DFT results

KF (space group Fm-3m) / r2SCAN / calculated VBM–CBM gap: 6.92 eV; vs experiment: band gap = 10.9 eV
Bi5Ti2Ta15Nb2O54 (space group P1) / r2SCANh / calculated VBM–CBM gap: 3.84 eV
CaSmPt2 (space group Amm2) / r2SCAN (remark: 4f levels left out) / calculated VBM–CBM gap: 0.00 eV
LiSbS2 (space group R-3) / HSE06 / calculated VBM–CBM gap: 1.87 eV
ReIn7Ga24P32 (space group P-43m) / r2SCANh / calculated VBM–CBM gap: 1.42 eV
Zn6Ni23FeO30 (space group Cm) / r2SCAN+U / calculated VBM–CBM gap: 1.88 eV
VO2F·H2O (space group P1) / HSE06 / calculated VBM–CBM gap: 3.37 eV
Ag16Cd7TcSi8Te8Se24 (space group Cm) / r2SCAN / calculated VBM–CBM gap: 0.53 eV
NaSnP (space group Pnma) / HSE06 / calculated VBM–CBM gap: 0.29 eV; vs experiment: NaSnP (P63mc): band gap = 0.95 eV (powder, diffuse reflectance)
Li4Cu2Zn7Al4Se16 (space group I-42m) / HSE06 / calculated VBM–CBM gap: 2.25 eV
MgZnAl2GeTe3 (space group Pc) / HSE06 / calculated VBM–CBM gap: 1.53 eV
ZrCuSiAs-type LaZnAsO (space group P4/nmm) / HSE06 / calculated VBM–CBM gap: 1.31 eV; vs experiment: band gap = 1.5 eV (tetragonal ZrCuSiAs-type, quoted from earlier work)
Ga2Ge2O7 (space group C2/c) / HSE06 / calculated VBM–CBM gap: 4.79 eV
W2MoCl6 (space group Cmce) / HSE06 / calculated VBM–CBM gap: 3.82 eV
ZnV2O6 (space group C2/m) / HSEsol / calculated VBM–CBM gap: 4.14 eV; vs experiment: band gap = 2.09 eV (powder, diffuse reflectance)
NaCuTe (space group P63/mmc) / HSE06 / calculated VBM–CBM gap: 1.69 eV